Formula  Space group  System  Theory  Remark  Result  experimental value
YAlO3  Pnma  -  r²SCAN  -  enthalpy of formation -3.64 eV per atom  formation enthalpy -1813.4 kJ/mol (perovskite, 298 K)
MnFeSe2I  P2  -  r2SCAN+rVV10  -  net magnetization 0.00 μ_B/atom  -
Mo4O3(PO4)2  P-1  -  r2SCAN+U  -  bulk modulus 134 GPa  -
ZrNiAg2  Pmmn  -  r²SCAN  -  cell volume per atom 16.9 Å³/atom  -
W2MoN5  P31m  -  r²SCAN  -  crystal density 10.57 g cm⁻³; crystal binding energy relative to isolated atoms 6.15 eV per atom; Fermi-level density of states 0.08 per eV per atom  -
ordered Ba0.2Ca0.8Te  I4/mmm  -  r2SCAN+rVV10  -  enthalpy of formation -1.91 eV per atom  -
Ba5Mo3Tc2O15  R-3m  -  r²SCAN  -  cell volume per atom 13.2 Å³/atom  -
Mn2PtO6  P4_2/mnm  -  r²SCAN  -  crystal density 7.61 g cm⁻³; E_compound − E_competing phases 6 meV per atom; crystal binding energy relative to isolated atoms 4.78 eV per atom  -
V3Ni20P6  Fm-3m  -  r²SCAN  -  bulk modulus 206 GPa  -
SrCaFeNbO6  Cc  (110) surface  r²SCAN  may be polar  E_surf 1.25 J m⁻²  -
PbCrO4  I41/amd  -  r2SCAN+rVV10  -  enthalpy of formation -1.78 eV per atom  PbCrO4 (P21/c): formation enthalpy -930.9 kJ/mol, or -1.608 eV/atom (298.15 K)
La2CoTiS5  Pnma  -  r2SCAN+rVV10  -  cell volume per atom 19.9 Å³/atom  -
NaGaH4  I41/a  -  r²SCAN  -  net magnetization 0.00 μ_B/atom  -
BiInO3  Pbam  -  HSE  -  calculated minimum direct band gap 3.90 eV  -
cuprostibite (Cu2Sb)  -  ISPIN = 1  r2SCAN+rVV10  -  cell volume per atom 15.9 Å³/atom  Cu2Sb (P4/nmm): volume 16.28 Å³/atom (diffraction)
ScAg3Sb2  P4mm  -  r2SCAN+rVV10  -  Fermi-level density of states 0.25 per eV per atom  -